Computed values

r2SCAN gives a (311)-oriented La$_{2}$Rh$_{6}$P surface [Fm$\bar{3}$m] a work function of 3.7 eV. r2SCAN gives Ba$_{4}$Pd$_{3}$ [C2/m] a mean atomic volume of 36 Å³/atom. r2SCAN+rVV10 predicts that a neutral Te-site vacancy in rhombohedral TbCu3Te3 [R-3] (Te-rich limit) has an E$_{f}$ of 2.5 eV. r2SCAN gives NaAu$_{4}$Cd$_{2}$ [I4/mmm] (face: (1 1 0)) a minimum surface energy among terminations of the (110) plane of 0.60 J/m2. r2SCAN+rVV10 gives 1T-NbSe$_{2}$ a net magnetization of 0.0 μB per atom. r2SCAN predicts that monoclinic Cu$_{2}$GeS$_{3}$ has a mean atomic volume of 18 Å³/atom. RPBE predicts that a (10$\bar{1}$0)-oriented hexagonal Mn$_{3}$Sn surface [P6$_{3}$/mmc] has an adsorption energy of intact N$_{2}$ (RPBE) of -0.38 eV. the study of adsorption in HSE06 (starting from r2SCAN's structures) gives a (111)-oriented Mg$_{4}$Rh$_{7}$As$_{6}$ surface [Im$\bar{3}$m] (remark: on one of two sides that nearly tie) an E$_{ads}$(H) from HSE06 of -0.46 eV, a CO adsorption energy (HSE06) of -1.434 eV and a HSE06 adsorption energy of H relative to that of CO of 0.97 eV. r2SCAN predicts that Sc$_{2}$PtSi$_{3}$ [Amm2] has a mean atomic volume of 17 Å³/atom. PBEsol gives YPd2In [Fm-3m] a formation enthalpy of -0.8 eV per atom. r2SCAN+rVV10 gives CaSb$_{2}$ [C2/m] a B$_{0}$ of 41 GPa. In experiments on CaSb2 (P21/m), the bulk modulus is 34.7 GPa (powder, synchrotron X-ray diffraction in a diamond anvil cell). r2SCAN gives Ca$_{2}$Pt$_{3}$Ga [R$\bar{3}$m] a net magnetization of 0.0 μB per atom. r2SCAN predicts that GdBO3 [C2/c] has a modulus of rigidity of 95 GPa and a Young's modulus E of 241 GPa. r2SCAN predicts that Pr6Zn5 [I4/mmm] has a mean atomic volume of 26 Å³/atom. an optimally tuned hybrid (PBE-based) gives Ag$_{4}$TeO$_{5}$ [C2/c] a tuned short-range exact-exchange mixing parameter of 41.0 % and a second central moment of the Wannier function used in the tuning procedure of 0.71 Å². HSE06 gives HgAs2 [P-3m1] a calculated smallest valence-to-conduction band separation at the same k-point of 1.31 eV.